Computed values

| compound | space group | case | expt. | functional | result |
|---|---|---|---|---|---|
| LiLaGeSe₄ | P2₁/m | - | - | DFT-PBEsol | computed VBM–CBM gap 0.9 eV |
| LiTl₂Bi | Fm3̄m | - | - | DFT-r2SCAN | net spin moment 0.0 μ_B/atom |
| KScO₂ | R3̄m | - | - | DFT-HSE06 | formation energy from the elements -2.9 eV atom⁻¹ |
| HgPdPt3S5 | C2 | - | - | r²SCAN+rVV10 | total (electronic + ionic) dielectric constant 15 |
| CaZr₂I₄Cl₂ | P3̄m1 | temperature: 300 | - | Boltzmann equation in PET-MAD, on a structure that the potential relaxed and DFT didn't | fractional contribution of the wave-like channel to κph at T = 300 K from the BTE using a machine-learning potential (MLP) 1 %; relative contribution of four-phonon processes to the scattering of heat-carrying modes at 300 K, from the Boltzmann transport equation with a machine-learned potential 7 %; MFP below which phonons contribute 50% of κ_lat at 300 K (ML potential, BTE) 53.1 nm |
| MoTc₂Ge | P4₂/mmc | - | - | DFT-r2SCAN | computed VBM–CBM gap 0.0 eV |
| Zr₂SnSb₃ | P4̄m2 | - | - | DFT-PBEsol | PBEsol (∂P/∂T)_V at 300 K 3.07 MPa/K |
| TaSeS | P3̄m1 | - | - | r²SCAN+rVV10 | atomic volume 21 Å3/atom |
| SbBr₃ | P6₃/mmc | - | SbBr3 (P212121): volume 34.39 Å³/atom (diffraction) | r²SCAN+D4 | atomic volume 39 Å3/atom |
| Hf₅AlPb₂ | I4/mcm | - | - | r²SCAN+rVV10 | highest Drude plasma frequency along any direction 3.18 eV; largest minus smallest principal plasma frequency 1.32 eV |
| β′-TaRu | - | - | - | DFT-r2SCAN | formation energy from the elements -0.4 eV atom⁻¹ |
| Rb₃KAuCl₃ | Amm2 | - | - | the Bethe-Salpeter equation (on r²SCAN's bands) | BSE binding energy of the lowest singlet exciton 0.937 eV; E(first bright exciton) − E(S1) 0.000 meV; total oscillator strength f_tot of the first bright exciton 2.05 per nm³; first bright exciton's oscillator strength in its most strongly absorbed polarisation 6.2 per nm³; exciton singlet–triplet splitting 577.3 meV |
| Ca5MgP4 | Pm | - | - | DFT-r2SCAN | high-frequency relative permittivity 6.57 |
| LuBr2 | P63/mmc | - | - | DFT-PBE | atomic volume 32 Å3/atom |
| kesterite Cu₂ZnSiTe₄ | - | - | - | DFT-HSE06 | net spin moment 0.0 μ_B/atom |
| CuAl2SiP3Se | Pmn21 | - | - | DFT-r2SCAN | ρ 3.33 g/cm3; cohesive energy 4.08 eV atom⁻¹ |